Sn4V4Zr3Hf [No. 38] was studied in DFT (PBEsol), where its electronic density of states near the Fermi level (within about 0.4 eV) equals 0.714 states/eV per atom and its maximum zone-centre vibrational frequency of the computational cell equals 279.2 cm^-1.
Within r2SCAN meta-GGA, PtRhRuMo [No. 47] is found to have an electron-phonon coupling constant λ of 0.662 and an electronic mean free path at T = 300 K of 3.962 nm.
Ag4PdCu [No. 12] was studied in r2SCAN+SOC, where its volume per atom equals 16 Å³ per atom.
Within BLYP, Al3NiLa [No. 107] is found to have a heat of formation of -0.6 eV/atom.
Hg4ZnSe2Te3 [No. 119] was studied in r2SCAN+rVV10+SOC, where its volume per atom equals 31 Å³ per atom.
Within HSE06 hybrid DFT, Pb2Sn2CGe3 [No. 25] is found to have a heat of formation of 0.6 eV/atom.
ordered Ga0.25Al0.75N [No. 8] was studied in optB86b-vdW, where its calculated lowest direct bandgap equals 3.587 eV. Experiment gives Ga0.25Al0.75N (alloy, P63mc) a band gap of 5.2 eV (film, doped, 295 K, photoluminescence).
Within HSE06 hybrid DFT, In3GaSb3As [No. 25] is found to have a volume per atom of 32 Å³ per atom.
Ga3Cd [No. 123] (using the MgGa3 cell parameters) was studied in DFT (PBEsol), where its electronic density of states near the Fermi level (within about 0.2 eV) equals 0.339 states/eV per atom and its Fermi-surface average of vF equals 14.02 10⁵ m/s.
Within PBEsol+DMFT, RuTa5 [No. 12] is found to have a largest screened d-shell local moment in the paramagnetic phase of 0.050 Bohr magnetons, a largest equal-time local magnetic moment of any d shell of 1.509 Bohr magnetons and a ratio of the quasiparticle effective mass to the band mass of 1.013.
Within r2SCAN+D3(BJ), TiF [No. 166] (under an applied pressure of 3 GPa) is found to have a volume per atom of 12 Å³ per atom.
ordered Cd0.5Hg0.5Se [No. 160] was studied in rVV10, where its heat of formation equals -0.1 eV/atom.